Calculated properties

alpha-PbF2 (space group Pnma) by PBE0 => cell volume per atom 16.6 Å³ per atom; vs observed: volume = 16.01 Å³/atom (diffraction)
monoclinic SmB₃O₆ (space group C2/c) by PBE0 => heat of formation -2.88 eV/atom
hexagonal KCdSb (space group P6₃/mmc) by DFT-HSE06 => calculated E_gap 0.83 eV
rhombohedral NiCrO₃ (space group R3c) by r²SCAN+U => ρ_calc 5.58 g/cm3, formation energy with respect to competing phases 55 meV per atom, N(EF) 0.19 per eV per atom
trigonal Ti₂Ni₃Al (space group P-3m1) by DFT-PBE => magnetic moment per atom 0.00 Bohr magnetons per atom
Cs3V2O5F4 (space group P-1) by DFT-r2SCAN => ρ_calc 3.74 g/cm3, formation energy with respect to competing phases 46 meV per atom, cohesive energy 4.77 eV/atom
CeNi2As2 (space group I4/mmm) by DFT-r2SCAN => ρ_calc 8.08 g/cm3, formation energy with respect to competing phases 39 meV per atom, cohesive energy 4.67 eV/atom, N(EF) 0.39 per eV per atom
RuO2 (space group P42/mnm) by PBE, unrelaxed => average altermagnetic spin splitting (PBE) 0.000 eV, maximal altermagnetic spin-splitting energy at the GGA-PBE level 0.00 eV, current spin polarization P along the most favorable direction (DFT-PBE) 0.0 %, maximum site-resolved magnetic moment calculated with PBE 0.00 μB
L12 Pt₃Sn (space group Pm-3m) by DFT-r2SCAN => bulk modulus 222 GPa
rhombohedral Mn₃ZrF₆ (space group R-3m) by r²SCAN+U => magnetic moment per atom 0.00 Bohr magnetons per atom
Co₂CrGa Heusler alloy by DFT-PBE => cell volume per atom 11.7 Å³ per atom; vs observed: volume = 12.23 Å³/atom (diffraction)
orthorhombic CaMn₂O₄ (space group Cmcm), transition: Néel by r²SCAN+U+rVV10 fit to orders, Monte Carlo => Néel temperature TN from a fit to the energies of magnetic orderings 173 K; vs observed: CaMn2O4 (orthorhombic, Pbcm): Néel temperature = 225 K